Y2ZrO5 in C2/c by PBE => calculated smallest direct gap 4.300 eV
anatase TiO2 by GW (G0W0 from PBE) => calculated electronic band gap 3.58 eV [measured: band gap 3.23 eV (anatase)]
Li2Ca in Fd-3m by r2SCAN => density of states N(E) averaged over approximately EF ± 0.2 eV 0.713 states/eV per atom, Hill shear modulus 7.56 GPa, Young's modulus E in the Hill approximation 19.59 GPa, stiffness matrix element C11 24.58 GPa, stiffness matrix element C12 11.69 GPa, stiffness matrix element C44 8.41 GPa
Cd8Se3Te5 in Pm, Pm order with 33% unlike pairs by LAK (remark: doubtful: it includes the strain energy of another functional's geometry) => formation energy from the elements -0.67 eV per atom
AgBiO2 in P63/mmc by PBE => a-axis lattice constant 3.696 Å, cell parameter along the c axis 12.81 Å, mass per unit volume 7.642 g/cc, mean NN distance 2.158 Å
Ba2HfPbO6 in P4/mmm by MACE-MPA-0 (machine-learned potential) (remark: without LO-TO splitting) => highest-frequency Γ mode without LO–TO splitting 645 1/cm
ordered Na0.75Li0.25FeO2 in P1 by PBEsol => highest spin moment of any atom 3.507 Bohr magnetons
orthorhombic LaScO3 in Pnma by PBEsol => total energy with respect to the P2/m structure -201.8 meV per atom
4H-ZnS, initialized in form 2 of P63mc by Stillinger-Weber (force field) => mean atomic volume 19.7 Å^3/atom [measured: volume 19.81 Å³/atom (4-layer polytype, diffraction)]
InGa2Sb3 in P3m1 by PBEsol => a-axis lattice constant 4.420 Å, cell parameter along the c axis 10.85 Å, mass per unit volume 5.603 g/cc, mean NN distance 2.674 Å
LaYS3 in P3m1 by LDA => mean atomic volume 23.5 Å^3/atom
Au7Zn in P2/m by PW91 => density of states N(E) averaged over approximately EF ± 0.2 eV 0.284 states/eV per atom
La7Ni3 in P63mc, +2% biaxial strain in the (10-10) plane, other dimensions held by PBE => density of states N(E) averaged over approximately EF ± 0.4 eV 1.215 states/eV per atom, E(ε) − E(0) 5.881 meV per atom, average in-plane normal stress (+ tensile, − compressive) 1.575 GPa
TiCo2Al in P4/mmm, biaxially strained by +3% in the (110) plane, cell otherwise fixed by PBE => mean NN distance 2.575 Å, shortest Co–neighbor distance in the first coordination shell 2.575 Å, maximum first-shell bond length around cobalt 2.575 Å
ordered Hf0.75Zr0.25O2 in Amm2, biaxially strained by +1.6% in the (100) plane, cell otherwise fixed by r2SCAN (remark: doubtful) => E(ε) − E(0) 6.471 meV per atom
trigonal Se in P3221 by PET-OMAD-S+D3(BJ) (machine-learned potential) (remark: without LO-TO splitting) => highest-frequency Γ mode without LO–TO splitting 219 1/cm [measured: highest zone-centre phonon 233 cm⁻¹ (trigonal, vibrational spectroscopy)]
ZrRuN2 in R-3m, -3% uniaxial strain parallel to [11-20] by PBEsol (remark: without LO-TO splitting) => highest-frequency Γ mode without LO–TO splitting 630 1/cm
YGaN2 in P3m1 by PBEsol (remark: doubtful) => harmonic mean of the directional hole effective masses 2.639 m0
ReNbTe4 in P3m1 by LDA => density of states N(E) averaged over approximately EF ± 0.2 eV 0.812 states/eV per atom, spin polarization ratio near the Fermi energy 24.69 %, highest spin moment of any atom 0.638 Bohr magnetons
HfMoO5 in C2/m, -2.4% uniaxial strain parallel to [100] by PBE => mean atomic volume 14.6 Å^3/atom
Ga2Al4N3Sb3 in P3m1 by r2SCAN+rVV10 => mean atomic volume 17.5 Å^3/atom
SnCSe4 in C2/m by WC => calculated electronic band gap 0.00 eV
MoCrSi2 in P2_1, under biaxial strain of +1.6% in the (100) plane by r2SCAN => density of states N(E) averaged over approximately EF ± 0.2 eV 0.861 states/eV per atom, E(ε) − E(0) 9.163 meV per atom, average in-plane normal stress (+ tensile, − compressive) 6.513 GPa
ordered Ge0.5Si0.5O2 in Fmmm by PBEsol (remark: doubtful) => harmonic mean of the directional hole effective masses 1.717 m0
HfNi2Si2 in I4/mmm, under biaxial strain of +1.6% in the (001) plane by PET-OMat-S (machine-learned potential) => E(ε) − E(0) 2.901 meV per atom, average in-plane normal stress (+ tensile, − compressive) 2.306 GPa
ordered In0.6Ga0.4P in R3m by GFN1-xTB (tight binding) => Hill shear modulus 30.50 GPa, Young's modulus E in the Hill approximation 79.92 GPa, stiffness matrix element C11 112.2 GPa, stiffness matrix element C12 47.51 GPa, stiffness matrix element C13 45.21 GPa, stiffness matrix element C33 132.9 GPa
ordered Nb0.75Ta0.25O2 in C222, under biaxial strain of +2% in the (100) plane by r2SCAN (remark: doubtful) => density of states N(E) averaged over approximately EF ± 0.4 eV 0.202 states/eV per atom
CaBi2Pb in P4/mmm, at the lattice parameters of LaBi2Pb by PET-OMat-S (machine-learned potential) => Hill shear modulus 8.89 GPa, Young's modulus E in the Hill approximation 24.70 GPa, stiffness matrix element C11 44.15 GPa, stiffness matrix element C12 35.25 GPa, stiffness matrix element C13 31.76 GPa, stiffness matrix element C33 50.34 GPa
SrYCo4C4 in F222 by PET-OMat-S (machine-learned potential) => mean atomic volume 11.6 Å^3/atom
rock-salt InSb in Fm-3m, under biaxial strain of +0.5% in the (001) plane by PBEsol (remark: without LO-TO splitting) => highest-frequency Γ mode without LO–TO splitting 112 1/cm [measured: unstrained InSb (zincblende, F-43m): highest zone-centre phonon 179.6 cm⁻¹ (300 K, polarized micro-Raman)]
PbAl2SnO6 in I-42m by SevenNet-l3i5 (machine-learned potential) => min. optical phonon freq. at Γ (imag. as negative) -207.8 1/cm
Al2GaP2As in P3m1 by PBEsol => formation energy from the elements -0.48 eV per atom